Simulation summary

In the lab, SrGeO3 (Pm-3m) shows a smallest direct gap of 3.5 eV (cubic perovskite). Calculations on cubic SrGeO$_{3}$ with G0W0@r2SCAN yield a smallest direct energy gap from single-shot GW with r²SCAN orbitals and eigenvalues of 3.32 eV and a direct QP gap minus fundamental QP gap (G_0W_0 from r2SCAN) of 0.74 eV.
With G0W0@r2SCAN, we obtain for KZnAs (No. 194) (start: r²SCAN) a smallest direct energy gap from single-shot GW with r²SCAN orbitals and eigenvalues of 1.49 eV and a direct QP gap minus fundamental QP gap (G_0W_0 from r2SCAN) of 0.00 eV.
With G0W0@r2SCAN, we obtain for BaMgB2O5 (C2) a smallest direct energy gap from single-shot GW with r²SCAN orbitals and eigenvalues of 7.81 eV and a direct QP gap minus fundamental QP gap (G_0W_0 from r2SCAN) of 0.39 eV.
With G0W0@r2SCAN, we obtain for Mg3Sb2 (P-3m1) (start: r²SCAN) a smallest direct energy gap from single-shot GW with r²SCAN orbitals and eigenvalues of 2.13 eV and a direct QP gap minus fundamental QP gap (G_0W_0 from r2SCAN) of 1.13 eV.